First-principles data

Pt6CdAg3 (Pm), (010) in-plane biaxial strain of +2.25%
functional: HSE06
calculated band gap Eg: 0.00 eV

Zn2Ge2P2SbAs (P1), (001) in-plane biaxial strain of +0.8%
functional: HSE06
calculated band gap Eg: 1.14 eV

1T-chromium ditelluride
functional: HSE06
calculated band gap Eg: 0.00 eV

SrRuRhAs2 (I-4m2)
functional: HSE06
calculated band gap Eg: 0.00 eV

Na2SrSnBr6 (R3)
functional: revM11
calculated band gap Eg: 8.65 eV

Mg2SnGeAs4 (I-4)
functional: HSE06
calculated band gap Eg: 1.40 eV

Ba2BiNbO6 (R-3)
functional: PBEsol
calculated band gap Eg: 2.05 eV
expt.: Ba2BiNbO6 (double perovskite, R-3): band gap = 2.8 eV (film, 300 K, UV-vis-NIR absorption)

La2CuGa (Pmm2)
functional: PBEsol
calculated band gap Eg: 0.00 eV

VPt3 (Pm-3m), -1% uniaxial strain along [111]
functional: r²SCAN+SOC
calculated band gap Eg: 0.00 eV

MgZr2N (R3m)
functional: r2SCAN
calculated band gap Eg: 0.00 eV

AgCuTl2S4 (I-42m), (001) in-plane biaxial strain of +1.2%
functional: LDA
calculated band gap Eg: 0.00 eV

Sr2Mg4Pt2SnPb (Amm2)
functional: HSE06
calculated band gap Eg: 0.00 eV